DFT results

TPSS predicts that IrGe (Pnma) (+0.5% biaxial strain in the (001) plane) has a volume of 15.7 Å³/atom. Experimentally, unstrained IrGe (Pnma) has a volume of 15.37 Å³/atom (diffraction).
MACE-MPA-0 (machine-learned potential) gives PdPt5GeSi5 (Pmm2) a volume of 14.7 Å³/atom.
BLYP gives Co2OS (P-6m2) (under 10 GPa) a volume of 10.5 Å³/atom.
PET-OMat-S (machine-learned potential) predicts that Co2Ni2SiGe (Pm) has a volume of 11.3 Å³/atom.
r2SCAN gives K2Zn6O7 (P42/mnm) a volume of 13.0 Å³/atom. As measured, K2Zn6O7 (P42nm) has a volume of 13.20 Å³/atom (diffraction).
GFN1-xTB (tight binding) predicts that MoSSe (P-3m1) (remark: doubtful: it relaxed to a cell whose proportions differ from the given one's by over 8%) has a volume of 19.1 Å³/atom.
SevenNet-l3i5 (machine-learned potential) predicts that CoTiAl (F-43m) has a volume of 16.8 Å³/atom.
revPBE predicts that WAl2 (Fm-3m) has a volume of 19.3 Å³/atom.
PET-OMAD-S (machine-learned potential) gives Zn4SSe2Te (I-4) (+2.25% uniaxial strain along [100]) a volume of 23.0 Å³/atom.
PET-OMAD-S (machine-learned potential) predicts that NaO (P42/mmc) has a volume of 16.1 Å³/atom. In experiments on NaO (P-62m), the volume is 12.48 Å³/atom (diffraction).
r²SCAN+D3(BJ)-ATM+SOC gives GaAl2Sb3 (P3m1) a volume of 28.9 Å³/atom.
PBE+D3(BJ) predicts that Bi5Sb3Se12 (Pm) has a volume of 27.0 Å³/atom.